Crystal; Symmetry; System; Method; Remark; Result; experiment
tetragonal Pb₂NbSnO₆; P4/mmm; -; SevenNet-l3i5 (machine-learned potential); -; V/N 14.0 Å3/atom; -
Sr2ZrRuO6; I4/m; at 4.5 GPa; r2SCAN; -; "density of electronic states g(E) within roughly 0.2 eV on either side of the Fermi level 0.258 states/eV per atom; spin polarization near EF -100 %; maximum site-projected spin moment 1.486 μ_B"; -
trigonal S; P3₂21; -; vdW-DF-C09; -; calculated bandgap 1.89 eV; S (Fddd): band gap = 2.5 eV
Li2InPTe; P4/mmm; -; PBEsol; -; "ρ_calc 4.500 g cm⁻³; average nearest-neighbor distance ⟨dNN⟩ 2.588 Å; a-axis length 3.757 Å; unit-cell edge length c 7.512 Å; avg. NN distance at the In site (4 neighbors) 2.656 Å"; -
cubic Ti₄PdPt₃Si₄; P-43m; -; GLLB-SC; -; harmonic mean of the directional hole effective masses 0.765 mₑ; -
monoclinic GeC₅Si₂; Cm; -; r2SCAN; -; V/N 9.5 Å3/atom; -
beta-tin-type InSb; -; biaxial ε∥ = +1%, (001) plane; PBEsol; -; V/N 27.1 Å3/atom; unstrained InSb (F-43m): volume = 34.12 Å³/atom (diffraction)
monoclinic MgZnI₄; P2/m; -; rSCAN; -; calculated bandgap 2.37 eV; -
tetragonal Tb₂MnAl₁₂; P4/nbm; -; PBE; -; enthalpy of formation -0.19 eV/atom; -
rhombohedral ScBi₂FeO₆; R3; biaxial ε∥ = +1.2%, (0001) plane; PBEsol; -; V/N 13.1 Å3/atom; -
triclinic InGaAlSb₃; P1; P1 atomic arrangement with 62% mixed pairs; PET-OMAD-S (machine-learned potential); -; "longitudinal sound speed in the polycrystalline material 3.853 km s⁻¹; transverse elastic wave velocity in the polycrystal 2.133 km s⁻¹; Debye temperature from elastic constants 226.0 K"; -
rhombohedral InGaSSe; R3m; -; r²SCAN+D3(BJ); -; effective mass of electrons 0.16 mₑ; -
hexagonal ScAuGe; P6₃mc; under 5 GPa pressure; PBE; doubtful; density of electronic states g(E) within roughly 0.2 eV on either side of the Fermi level 0.185 states/eV per atom; -
tetragonal IrCuAl₂; P4/mmm; -; PBEsol; -; enthalpy of formation -0.58 eV/atom; -
monoclinic ThCN; C2/m; biaxial ε∥ = -1%, (100) plane; r2SCAN; -; "a-axis length 7.059 Å; unit-cell edge length b 3.932 Å; unit-cell edge length c 7.294 Å; ρ_calc 8.503 g cm⁻³; average nearest-neighbor distance ⟨dNN⟩ 1.991 Å; shortest C–X distance (X in the first shell) 1.252 Å"; -
tetragonal Hf₂Zr₃O₁₀; I4/mmm; +3.6% biaxial strain in (001), no Poisson relaxation; PBEsol; -; "average nearest-neighbor distance ⟨dNN⟩ 2.235 Å; shortest Zr–X distance (X in the first shell) 2.242 Å; distance from Zr to its farthest first-shell neighbor 2.244 Å"; -